Simulation summary

Calculations on Mg3LaSc2 in P4/mmm with mBEEF yield an average volume per atom of 25.5 Å^3/atom.
Calculations on CdZnTe2 in Pmn21 with bond-order (force field) yield an average volume per atom of 30.5 Å^3/atom.
Experimentally, BaFBr (P4/nmm) has a volume of 25.20 Å³/atom (diffraction). With PBEsol+D3, we obtain for matlockite-type BaFBr an average volume per atom of 24.3 Å^3/atom.
Measurements on Nd2AlNO3 (I4mm) find a volume of 12.28 Å³/atom (diffraction). With PBEsol, we obtain for Nd2AlNO3 in I4mm an average volume per atom of 11.9 Å^3/atom.
Calculations on Sr3CaNi4O8 in Pm with PBEsol (remark: doubtful) yield an average volume per atom of 12.0 Å^3/atom.
With LDA, we obtain for LiAgGeN2 in P-4m2 an average volume per atom of 11.7 Å^3/atom.
With LDA, we obtain for Ge4SSeTe2 in I-42m an average volume per atom of 27.3 Å^3/atom.
With LDA, we obtain for MnCoSn2 in P6/mmm (spins parallel) an average volume per atom of 16.6 Å^3/atom.
With PBEsol, we obtain for double perovskite NaLa2TaO6 (-1.5% biaxial strain in the (001) plane) an average volume per atom of 13.5 Å^3/atom.
Calculations on calcium metavanadate (CaV2O6) in C2/m with r2SCAN yield an average volume per atom of 14.2 Å^3/atom.
With EAM (force field), we obtain for NiCuAl4 in P3m1 (-2% biaxial strain in the (10-10) plane) an average volume per atom of 14.7 Å^3/atom.
Calculations on DyCuNiGe2 in I-4m2 (-3% uniaxial strain along [100]) with MACE-MPA-0 (machine-learned potential) yield an average volume per atom of 16.3 Å^3/atom.
Calculations on La2Ni4AuSi3 in P-4m2 with PBEsol yield an average volume per atom of 16.3 Å^3/atom.
With LDA+SOC, we obtain for Mg6SnSiNF in F-43m an average volume per atom of 15.8 Å^3/atom.
With r2SCAN, we obtain for PbNb6O16 in Amm2 an average volume per atom of 13.0 Å^3/atom.
Calculations on NbRu8 in I4/mmm with PET-OMat-S (machine-learned potential) yield an average volume per atom of 14.3 Å^3/atom.
Calculations on AgCuZnGeTe4 in I-4 with r2SCAN yield an average volume per atom of 28.8 Å^3/atom.
Calculations on BaAgGa2 in Cmcm with r2SCAN yield an average volume per atom of 25.3 Å^3/atom.
Calculations on Eu2In6Cd in P-3m1 with PBEsol yield an average volume per atom of 25.7 Å^3/atom.
Calculations on Nb3B2 in P4/mbm (+1% uniaxial strain along [110]) with PBEsol yield an average volume per atom of 12.4 Å^3/atom.
With MACE-MPA-0 (machine-learned potential), we obtain for La6BiSbSe6 in Cm an average volume per atom of 36.6 Å^3/atom.
Calculations on CePtSi in I41md (at 3 GPa) with rVV10+SOC yield an average volume per atom of 20.9 Å^3/atom.
Calculations on Hf4CoP in P4/mcc (-0.75% uniaxial strain along [001]) with CHGNet 0.3.0 (machine-learned potential) yield an average volume per atom of 18.1 Å^3/atom.
With r2SCAN, we obtain for Pd2AlPb in P21/c an average volume per atom of 18.3 Å^3/atom.